Simulation summary

With GGA-PBE, we obtain for monoclinic tantalum niobium molybdenum carbide Ta$_2$NbMoC$_4$ (space group #8) ((001)-plane biaxial strain: +0.8%) an electronic DOS in a window of about ±0.2 eV centered on the Fermi energy of 0.308 states/eV per atom, an energy difference ΔE with respect to the unstrained lattice of 2.619 meV per atom and a mean in-plane stress σ$_∥$ (positive = tensile) of 5.286 GPa.
With DFT-LDA, we obtain for rhombohedral Mg-Ni-Ga compound Mg$_2$Ni$_3$Ga (space group #166) an electronic DOS in a window of about ±0.2 eV centered on the Fermi energy of 0.458 states/eV per atom.
With WC, we obtain for orthorhombic cobalt nickel boride CoNi$_3$B$_2$ (space group #42) (uniaxially strained by +2% along [001]) an electronic DOS in a window of about ±0.2 eV centered on the Fermi energy of 0.755 states/eV per atom, a spin polarization around the Fermi energy of -15.19 % and a max. atomic spin moment m$_s$ of 0.512 μ_B.
Calculations on MgBi (space group P-6m2) (+2% biaxial strain in the (0001) plane, other dimensions held) with GGA-PBEsol yield an electronic DOS in a window of about ±0.2 eV centered on the Fermi energy of 0.538 states/eV per atom, a mean carrier speed at the Fermi energy of 9.742 10⁵ m/s, an energy difference ΔE with respect to the unstrained lattice of 5.692 meV per atom and a mean in-plane stress σ$_∥$ (positive = tensile) of 1.636 GPa.
With PBE+D3(BJ), we obtain for TaTiS3Te (space group P3m1) (on the lattice of TaMoS3Te) an electronic DOS in a window of about ±0.2 eV centered on the Fermi energy of 0.709 states/eV per atom.
Calculations on orthorhombic Hf-Ga-Al compound Hf$_2$GaAl (space group #65) ((010)-plane biaxial strain: +1%) with DFT-LDA yield an electronic DOS in a window of about ±0.2 eV centered on the Fermi energy of 0.698 states/eV per atom, an energy difference ΔE with respect to the unstrained lattice of 1.780 meV per atom and a mean in-plane stress σ$_∥$ (positive = tensile) of 1.751 GPa.
With GGA-PBEsol, we obtain for a sheet of WMoTe4 (+2.4% biaxial strain in its plane) (remark: doubtful) an electronic DOS in a window of about ±0.2 eV centered on the Fermi energy of 0.174 states/eV per atom.
Calculations on trigonal cobalt palladium silicide CoPd$_2$Si$_6$ (space group #164) with GGA-PBE yield an electronic DOS in a window of about ±0.2 eV centered on the Fermi energy of 0.232 states/eV per atom.
Calculations on L11 CoPt with r²SCAN yield an electronic DOS in a window of about ±0.2 eV centered on the Fermi energy of 0.864 states/eV per atom, a mean carrier speed at the Fermi energy of 4.459 10⁵ m/s, a spin polarization around the Fermi energy of -62.31 % and a max. atomic spin moment m$_s$ of 2.017 μ_B. In the lab, CoPt (P4/mmm) shows an ordered moment of 1.7 μB (powder, for Co, neutron diffraction).
With PBE+D3(BJ), we obtain for trigonal Li-Cu compound LiCu$_2$ (space group #164) an electronic DOS in a window of about ±0.2 eV centered on the Fermi energy of 0.286 states/eV per atom and a mean carrier speed at the Fermi energy of 9.480 10⁵ m/s.
With GGA-PBEsol, we obtain for zinc blende HfN ((110)-plane biaxial strain: +2%) an electronic DOS in a window of about ±0.2 eV centered on the Fermi energy of 0.329 states/eV per atom, a mean carrier speed at the Fermi energy of 7.340 10⁵ m/s, an energy difference ΔE with respect to the unstrained lattice of 12.03 meV per atom and a mean in-plane stress σ$_∥$ (positive = tensile) of 6.920 GPa.
With GGA-PBEsol, we obtain for TaNbAsP (space group Imm2) (+1% biaxial strain in the (100) plane, other dimensions held) (remark: doubtful: the k-mesh, or the interpolation on it, may be too coarse) an electronic DOS in a window of about ±0.2 eV centered on the Fermi energy of 0.150 states/eV per atom.
With WC, we obtain for body-centered tetragonal Sn (space group #139) an electronic DOS in a window of about ±0.2 eV centered on the Fermi energy of 0.516 states/eV per atom and a mean carrier speed at the Fermi energy of 15.42 10⁵ m/s.
With GGA-PBEsol, we obtain for trigonal V$_2$CN (space group #164) (uniaxial ε_[0001] = +2%, ε$_⊥$ = 0) an electronic DOS in a window of about ±0.2 eV centered on the Fermi energy of 0.857 states/eV per atom, a spin polarization around the Fermi energy of -7.05 %, a max. atomic spin moment m$_s$ of 0.203 μ_B, an energy difference ΔE with respect to the unstrained lattice of 8.003 meV per atom and a uniaxial stress σ (positive in tension) of 14.35 GPa.
Calculations on tetragonal copper zinc tin oxide Cu$_2$ZnSnO$_4$ (space group #99) (2 GPa) with PBE+D3(BJ) yield an electronic DOS in a window of about ±0.2 eV centered on the Fermi energy of 0.318 states/eV per atom.
With GGA-PBE, we obtain for Ti2HfCN2 (space group P-3m1) an electronic DOS in a window of about ±0.2 eV centered on the Fermi energy of 0.335 states/eV per atom, an intraband plasma frequency ω$_p$ (isotropic average) of 5.624 eV, a ħω_p,ab of 6.187 eV, a Drude ħω_p (c-axis component) of 4.283 eV, a ρ$_{0λ}$ averaged over transport directions of 10.06 10⁻¹⁶ Ω m² and a product of resistivity and electron mean free path in the ab plane of 8.472 10⁻¹⁶ Ω m².